scandium gallium oxide (Sc3GaO6) (space group R3), -1.5% (11-20) biaxial strain / PET-MAD-S 1.6 (machine-learned potential) / volume: 11.0 Å³ per atom
Mg3O2Se (space group P-3m1) / r2SCAN / volume: 12.6 Å³ per atom
cadmium mercury telluride (CdHgTe2) (space group P3m1) / RPBE / volume: 38.4 Å³ per atom
B2 CoFe (space group Pm-3m) / PBE / volume: 11.6 Å³ per atom [experiment: volume = 11.66 Å³/atom (diffraction)]
CoPd2Ni intermetallic (space group Cm) / PBE / volume: 13.3 Å³ per atom
CoPdNi intermetallic (space group P-3m1) / PBEsol / volume: 12.0 Å³ per atom
RuNiAl2 intermetallic (space group P4/mmm), -0.8% (001) biaxial strain / PBE / volume: 12.8 Å³ per atom
AsGaInSb (space group Pmm2) / LDA / volume: 27.7 Å³ per atom
B2 HfPt / PBEsol / volume: 17.9 Å³ per atom [experiment: volume = 16.85 Å³/atom (diffraction)]
Ni6GaAl (space group P4/mmm), +1% biaxial strain in the (001) plane / PBEsol / volume: 11.0 Å³ per atom
copper selenide (Cu3Se2) (space group P-421m) / PBEsol / volume: 16.9 Å³ per atom [experiment: volume = 17.56 Å³/atom (diffraction)]
magnesium zinc oxide (MgZn2O3) (space group P3m1), ordered P3m1 structure with 17% unlike-atom pairs / LDA / volume: 11.6 Å³ per atom
Pt2SSe3 (space group Cm), +0.8% (100) biaxial strain / PBE+D3(BJ) / volume: 19.2 Å³ per atom
tungsten titanium vanadium carbide (WTi2V2C5) (space group R3m) / PBE / volume: 9.8 Å³ per atom
calcium lead tin oxide (CaPbSn2O6) (space group Amm2), under an applied pressure of 2 GPa / SevenNet-l3i5 (machine-learned potential) / volume: 13.5 Å³ per atom
kesterite CZTSe / PET-OMAD-S (machine-learned potential) / volume: 22.6 Å³ per atom [experiment: Cu2ZnSnSe4 (I-42m): volume = 22.93 Å³/atom (diffraction)]
hcp Ni (space group P63/mmc), spins ferromagnetic / PBE / volume: 10.9 Å³ per atom [experiment: Ni (Fm-3m): volume = 10.94 Å³/atom (293 K, diffraction)]
barium bismuth tantalum oxide (Ba2BiTaO6) (space group P4/mmm), under an applied pressure of 16 GPa / PBE / volume: 14.6 Å³ per atom
CoPd2NiGe4 (space group Pm) / LDA / volume: 14.0 Å³ per atom
bismuth iridium niobium sulfide (BiIr2NbS8) (space group Pmn21), +2% (001) biaxial strain / r2SCAN+D3(BJ) / volume: 21.0 Å³ per atom
As5In8P3 (space group Pm), ordered Pm structure with 54% unlike-atom pairs / MACE-MPA-0 (machine-learned potential) / volume: 28.5 Å³ per atom
lithium cobalt niobium oxide (Li2Co3NbO8) (space group R-3m), -1% strain applied along the [1-100] axis / PBE / volume: 9.8 Å³ per atom
magnesium hafnium oxide (Mg3Hf2O7) (space group Cmc21) / PBEsol / volume: 11.2 Å³ per atom
Fe2OSe (space group Cmmm), -1% (001) biaxial strain / PBEsol / volume: 13.1 Å³ per atom
HfN (space group P-6m2) / BLYP / volume: 12.5 Å³ per atom [experiment: HfN (Fm-3m): volume = 11.53 Å³/atom (diffraction)]
C2GeSi11 (space group R3m), +2.4% (0001) biaxial strain / PET-OMat-S (machine-learned potential) / volume: 18.3 Å³ per atom
Cu2SSe (space group P3m1), under an applied pressure of 10 GPa / PET-OMat-S (machine-learned potential) / volume: 16.7 Å³ per atom
lithium silver antimonide (Li2AgSb) (space group F-43m) / PBEsol / volume: 17.6 Å³ per atom [experiment: volume = 17.83 Å³/atom (diffraction)]
W3Re7 intermetallic (space group P3m1) / r2SCAN / volume: 15.2 Å³ per atom
vanadium manganese aluminum boride (VMnAl2B2) (space group Amm2), -1% (001) biaxial strain / PET-OMat-S (machine-learned potential) / volume: 10.4 Å³ per atom
Ag3AsO3 (space group R3c) / MACE-MPA-0 (machine-learned potential) / volume: 14.7 Å³ per atom
tin silicide (SnSi) (space group Pmma), -1% (010) biaxial strain / GFN1-xTB (tight binding) / volume: 27.0 Å³ per atom